First-principles data

Experiment gives Zn3InGaO6 (R-3m) at ambient pressure an electron mass of 0.2 m_e (Seebeck coefficient against carrier density). When Zn3InGaO6 (R3m) (at 3 GPa) is calculated with WC, the electron effective mass is 0.18 m_0.
Experimentally, unstrained SiC (phase not stated) has an electron mass of 0.6 m_e. We ran PBE on 21R-SiC (R3m) (+1.6% biaxial strain in (0001), no Poisson relaxation) and found that its electron effective mass is 0.44 m_0.